SrGa2S4 (Cccm) by DFT (PBEsol) → average volume per atom 23.2 Å^3/atom
orthorhombic PbSnO₃ (Amm2, no. 38), biaxial ε_∥ = +1.5%, (010) plane by PET-MAD-S 1.6 (machine-learned potential) → average volume per atom 14.1 Å^3/atom [experimental value: unstrained PbSnO3 (Fd-3m): volume 15.39 Å³/atom (diffraction)]
orthorhombic ordered CoSi₀.₅Ge₀.₅ (Pmc2₁, no. 26), -0.8% [100] uniaxial strain by PET-OMat-S (machine-learned potential) → average volume per atom 12.5 Å^3/atom
hexagonal ordered InSe₀.₅S₀.₅ (P-6m2, no. 187), -0.5% [11-20] uniaxial strain by PBE+D3(BJ) → average volume per atom 27.8 Å^3/atom
beta-quartz GeO2 (P6222) by SevenNet-0 (machine-learned potential) → average volume per atom 16.8 Å^3/atom [experimental value: GeO2 (P42/mnm): volume 9.21 Å³/atom (diffraction)]
H2CoO2 (P-3m1), -1.5% biaxial strain in the (0001) plane by r²SCAN+rVV10 → average volume per atom 7.5 Å^3/atom
LiMg14Sn (Amm2) by PET-OMat-S (machine-learned potential) → average volume per atom 22.5 Å^3/atom
tetragonal MgSc₂Ga₂ (P4/mbm, no. 127), biaxial ε_∥ = +1%, (001) plane by DFT (PBEsol) → average volume per atom 19.5 Å^3/atom [experimental value: unstrained MgSc2Ga2 (P4/mbm): volume 20.07 Å³/atom (293 K, diffraction)]
monoclinic ordered PtGe₀.₂₅Si₀.₇₅ (Pm, no. 6) by DFT (PBEsol) → average volume per atom 15.2 Å^3/atom
In3Cu5O4 (Pm), at 4 GPa by DFT (PBEsol) → average volume per atom 14.0 Å^3/atom
zinc-blende GaN (F-43m), +1.2% biaxial strain in the (110) plane by PW91 → average volume per atom 12.3 Å^3/atom [experimental value: unstrained GaN (P63mc): volume 11.52 Å³/atom (diffraction)]
monoclinic ordered MoS₀.₅SeTe₀.₅ (Cm, no. 8) by PBE+D3(BJ) → average volume per atom 20.1 Å^3/atom
orthorhombic TiMoCoAl (Pmmm, no. 47), biaxial ε_∥ = +3%, (010) plane by PET-OMat-S (machine-learned potential) → average volume per atom 14.5 Å^3/atom
hcp Mg by PBE+D2 → average volume per atom 20.8 Å^3/atom [experimental value: volume 23.24 Å³/atom (diffraction)]
Y2NAs (P3m1) by SevenNet-l3i5 (machine-learned potential) (remark: doubtful: it relaxed to a cell whose proportions differ from the given one's by over 8%) → average volume per atom 24.6 Å^3/atom
tetragonal Ba₃HfPb₂O₉ (P4/mmm, no. 123) by DFT (PBE) → average volume per atom 15.8 Å^3/atom
orthorhombic ordered Si₀.₁₂₅Ge₀.₈₇₅ (Amm2, no. 38) by r2SCAN meta-GGA → average volume per atom 23.8 Å^3/atom
trigonal ordered Si₀.₂₅Ge₀.₇₅ (P3m1, no. 156) by DFT-LDA → average volume per atom 21.2 Å^3/atom
trigonal Li₁₄MnCoO₉ (P3, no. 143) by PBE+U → average volume per atom 9.5 Å^3/atom
monoclinic PdRu₃GeSi₃ (Pm, no. 6) by r2SCAN meta-GGA → average volume per atom 14.0 Å^3/atom
SnGe7Si4 (P3m1), +2% biaxial strain in the (0001) plane by DFT (PBEsol) → average volume per atom 23.5 Å^3/atom
Ge5SiN8 (R-3m), +3% biaxial strain in the (0001) plane by PET-OMat-S+D3(BJ) (machine-learned potential) → average volume per atom 10.2 Å^3/atom
tetragonal HfSn₃O₈ (P-42m, no. 111), at 2 GPa by PET-OMAD-S (machine-learned potential) → average volume per atom 11.1 Å^3/atom
HfZr2GeO8 (I-4) by MACE-MPA-0 (machine-learned potential) → average volume per atom 11.3 Å^3/atom
rhombohedral ordered Ge₀.₇Si₀.₃ (R3m, no. 160) by DFT (PBE) → average volume per atom 22.8 Å^3/atom
Al2TaNbO8 (Pnc2), +0.75% biaxial strain in the (100) plane by DFT (PBEsol) → average volume per atom 10.1 Å^3/atom
Si-II, +1.2% [110] uniaxial strain by GFN1-xTB (tight binding) → average volume per atom 16.9 Å^3/atom [experimental value: unstrained Si (Fd-3m): volume 20.02 Å³/atom (298 K, diffraction)]
Cs2Ge2Cl3Br3 (Cm), at 2 GPa by PET-OMat-S (machine-learned potential) → average volume per atom 31.7 Å^3/atom
hexagonal Rh₅B₄ (P6₃/mmc, no. 194), at 4 GPa by PET-OMat-S (machine-learned potential) → average volume per atom 10.8 Å^3/atom [experimental value: Rh5B4 (P63/mmc) at ambient pressure: volume 10.72 Å³/atom (diffraction)]
α-cristobalite SiO2 (P41212) by PW91 → average volume per atom 13.6 Å^3/atom [experimental value: volume 14.35 Å³/atom (diffraction)]
tetragonal Cs₂BaSnBr₂Cl₄ (I4/mmm, no. 139) by PET-MAD-S 1.6 (machine-learned potential) → average volume per atom 40.5 Å^3/atom
orthorhombic GeSc₂SeTe₃ (Imm2, no. 44) by DFT (PBEsol) → average volume per atom 26.6 Å^3/atom